DFT results

DFT-PBE gives Ga2Al3P2As3 in Imm2 (-1% biaxial strain in the (100) plane) a volume of 22.1 Å^3/atom.

DFT-PBEsol gives LaNbC2 in P4/mmm a volume of 14.5 Å^3/atom.

DFT-r2SCAN gives ordered Ge0.25Si0.75 in P-4m2, tetragonal a volume of 20.7 Å^3/atom.

DFT-PBE gives Pb3HgTe4 in R3m a volume of 44.8 Å^3/atom.

SevenNet-0 (machine-learned potential) gives SnIn5AgCu in P4mm, tetragonal (under 1 GPa) a volume of 23.2 Å^3/atom.

DFT (LDA) predicts that CuO in P4/nmm, tetragonal has a volume of 10.9 Å^3/atom. As measured, CuO (C2/c) has a volume of 10.11 Å³/atom (diffraction).

bond-order (force field) gives ordered CdSe0.375Te0.625 in Pm, monoclinic a volume of 31.5 Å^3/atom.

DFT-PBEsol gives ordered Cd0.5Zn0.5O in P3m1, trigonal a volume of 13.9 Å^3/atom.

PET-OMAD-S (machine-learned potential) predicts that Tl3Br2I in P-6m2, hexagonal ([0001] axis strained uniaxially by -0.5%) has a volume of 36.9 Å^3/atom.

DFT-r2SCAN predicts that L12 FePd3 in Pm-3m, cubic has a volume of 14.4 Å^3/atom.

PBE+U gives Ga3CuGd2 in P6_3/mmc, hexagonal a volume of 19.5 Å^3/atom.

DFT-PBE gives Ni3Lu2Si5 in Ibam, orthorhombic ([010] axis strained uniaxially by +1%) a volume of 14.7 Å^3/atom.

MACE-MPA-0 (machine-learned potential) gives LaO in Fm-3m, cubic a volume of 16.6 Å^3/atom.

RPBE predicts that AgSbSe2 in P4/mmm, tetragonal ([110] axis strained uniaxially by +1.5%) has a volume of 25.0 Å^3/atom.

GFN1-xTB (tight binding) predicts that CuAu-ordered In0.5Ga0.5P in P-4m2, tetragonal has a volume of 24.1 Å^3/atom.

PBE+D3(BJ) predicts that ordered W0.5Mo0.5Se3 in Pmma, orthorhombic (under 1 GPa) has a volume of 31.0 Å^3/atom.

DFT-PBEsol predicts that Ag3IrTi4 in P4/mmm, tetragonal has a volume of 16.2 Å^3/atom.

DFT-PBE predicts that bcc V has a volume of 13.5 Å^3/atom. As measured, V (Im-3m) has a volume of 13.85 Å³/atom (diffraction).

DFT-PBEsol predicts that KSrHfBiO6 in F-43m (+0.75% biaxial strain in the (001) plane) has a volume of 14.3 Å^3/atom.

DFT-r2SCAN gives Zn2HgMg3O6 in P3m1, trigonal a volume of 12.6 Å^3/atom.

DFT-PBEsol predicts that ScCuSi2O6 in C2/c, monoclinic has a volume of 13.9 Å^3/atom.

SevenNet-l3i5 (machine-learned potential) gives Ga2AgLi in Fm-3m, cubic a volume of 17.2 Å^3/atom.

DFT-PBE predicts that B2AsN in P-4m2 has a volume of 9.7 Å^3/atom.

CHGNet 0.3.0 (machine-learned potential) gives MnPb2O4 in Fmmm, orthorhombic a volume of 14.1 Å^3/atom. As measured, MnPb2O4 (P-421c) has a volume of 14.98 Å³/atom (diffraction).